{"compound": "In3Ga2AlN6", "space_group": "Cm", "method": "DFT (PBE)", "volume [Å³ per atom]": 13.6}
{"compound": "TiV2NbO8", "space_group": "Pmmm", "method": "DFT (PBE)", "longest distance from O to its first shell of neighbours [Å]": 2.001}
{"compound": "rhombohedral cobalt nickel silicide (Co3Ni2Si10)", "space_group": "R-3m, no. 166", "system": "-4.5% (11-20) biaxial strain", "method": "DFT-LDA", "volume [Å³ per atom]": 11.7}
{"compound": "rhombohedral gallium scandium oxide (Ga3ScO6)", "space_group": "R3, no. 146", "method": "SevenNet-l3i5 (machine-learned potential)", "lowest optical phonon at the zone centre (negative if imaginary) [cm⁻¹]": 145.4}
{"compound": "tetragonal cadmium mercury telluride (Cd2HgTe3)", "space_group": "I-4m2, no. 119", "method": "DFT (PBE)", "shear modulus (Hill average) [GPa]": 13.33, "Young's modulus (Hill average) [GPa]": 35.53, "elastic constant C11 [GPa]": 56.95, "elastic constant C12 [GPa]": 19.64, "elastic constant C13 [GPa]": 29.79, "elastic constant C33 [GPa]": 45.68}
{"compound": "rhombohedral RuCuSeTe", "space_group": "R3m, no. 160", "method": "WC", "remark": "doubtful: it includes the strain energy of another functional's geometry", "formation energy [eV per atom]": 0.11}
{"compound": "wurtzite AlSb", "method": "DFT (PBE)", "lowest optical phonon at the zone centre (negative if imaginary) [cm⁻¹]": 47.77}
{"compound": "HfTi7Si8", "space_group": "Fmmm", "system": "+1% biaxial strain in the (100) plane", "method": "DFT (PBEsol)", "density of states within about 0.4 eV of the Fermi level [states/eV per atom]": 0.591, "energy relative to the unstrained cell [meV/atom]": 1.601, "mean in-plane stress, positive in tension [GPa]": 1.980}
{"compound": "tetragonal Zn5S3Te2", "space_group": "I4/mmm, no. 139", "method": "DFT-LDA", "volume [Å³ per atom]": 18.7}
{"compound": "Pb2HfSnO6", "space_group": "I4/m", "method": "DFT (PBE)", "remark": "doubtful: it includes the strain energy of another functional's geometry", "formation energy [eV per atom]": -1.96}
{"compound": "β′-MoO3", "space_group": "P21/c", "system": "-0.5% biaxial strain in the (001) plane", "method": "DFT (r2SCAN)", "volume [Å³ per atom]": 13.3, "experimental value": "unstrained MoO3 (P21/c): volume = 13.34 Å³/atom (diffraction)"}
{"compound": "orthorhombic ZnSeO4", "space_group": "Pnma, no. 62", "method": "DFT (PBE)", "calculated smallest direct gap [eV]": 2.116}